Simulation summary

At the G0W0 from r2SCAN level, orthorhombic calcium stannate (space group Pnma, No. 62) (start: r²SCAN) shows a minimum over k of Ec(k) − Ev(k) in r2SCAN-based G0W0 of 4.88 eV and a r2SCAN-based G0W0 direct–fundamental gap difference of 0.11 eV.
At the r²SCAN level, trigonal Li5Zn2Ge2 (space group P-3m1, No. 164) shows an enthalpy of formation of -0.37 eV atom⁻¹.
According to r²SCAN, orthorhombic Tb4Pd4Tl2H (space group Amm2, No. 38) (no spin) has a density ρ of 10.88 g/cm^3 and a density of states at the Fermi energy of 0.551 per eV per atom.
According to G0W0 from r2SCAN, before the exciton, triclinic Ga2GeO5 (space group P-1, No. 2) has a calculated G₀W₀ quasiparticle gap (excitonic effects neglected) of 5.38 eV.
According to HSE06, monoclinic CsAsTe2 (space group P2_1/c, No. 14) has a calculated Eg^dir of 1.16 eV.
According to HSE06+D3, ottemannite tin sesquisulfide has a calculated band gap of 1.06 eV. In the lab, Sn2S3 (Pnma) shows a band gap of 1.14 eV (powder, optical measurement).
According to r²SCAN, Y4GeSe3 (space group I4/mmm) has a G of 50 GPa and an E-modulus of 125 GPa.
According to r2SCAN+rVV10, orthorhombic Ag2SiSe3 (space group Cmc2_1, No. 36) has a density ρ of 5.50 g/cm^3, a formation energy with respect to competing phases of 40 meV per atom and a cohesive energy per atom of 3.50 eV atom⁻¹.
According to r²SCAN, Mg7In2 (space group C2/m) has a density ρ of 3.29 g/cm^3, a formation energy with respect to competing phases of 16 meV per atom, a cohesive energy per atom of 1.95 eV atom⁻¹ and a density of states at the Fermi energy of 0.38 per eV per atom.
At the optB86b-vdW level, orthorhombic Y2PtSe (space group Cmcm, No. 63) shows a magnetic moment of 0.00 μB/atom.
At the derived from a search for surface states (r2SCAN) level, trigonal AlSiTe3 (space group P-31m, No. 162) shows a surface band gap as a percentage of the bulk gap at the semi-local level of 100 %.
At the r2SCAN+rVV10 level, tetragonal silver orthovanadate (space group I-42m, No. 121) shows a calculated band gap of 0.77 eV.
According to r²SCAN, rhombohedral ZrTi3N4 (space group R-3m, No. 166) has a bulk modulus B0 of 282 GPa.
At the r2SCAN+rVV10 level, the (001) facet of monoclinic Ag2HgSiTeS3 (space group Cm, No. 8) shows a specific surface energy of 0.42 J/m^2.
At the r2SCAN+D4 level, rhombohedral HoB (space group R-3m, No. 166) (remark: 4f moments left out; the magnetic order is undecided) shows a magnetic moment of 0.04 μB/atom.
According to HSE06, tetragonal lithium aluminum selenide (space group I-42d, No. 122) has a calculated Eg^dir of 3.93 eV and a bandgap calculated with spin–orbit coupling (SOC) of 3.84 eV. As measured, LiAlSe2 (Pna21) has a band gap of 3.6 eV (powder, optical band gap).